With EAM (force field), we obtain for rhombohedral intermetallic CoAg2Cu2 in R3m a mean atomic volume of 14.2 Å³ per atom.

With DFT (r2SCAN), we obtain for hexagonal samarium in P63/mmc a mean atomic volume of 39.2 Å³ per atom. Measurements on Sm (P63/mmc) find a volume of 33.79 Å³/atom (diffraction).